How well do first-principles methods describe NaClO4 (Cmcm)?

Cohesive energy: measured: 2.818 eV per atom | calculated: PBE 3.06 eV/atom
Density: measured: 2530 kg/m³, or 2.53 g/cm³; 2.499 g/cm³ (orthorhombic, 293 K); 2.52 g/cm³ (orthorhombic) | calculated: PBE 2.2 g/cm³
Volume: measured: 13.58 Å³/atom (diffraction) | calculated: PBE 15.39 Å³/atom
Formation energy: measured: -383.3 kJ/mol, or -0.6621 eV/atom (formation enthalpy, 298.15 K, evaluated thermochemical table) | calculated: PBE -0.557 eV/atom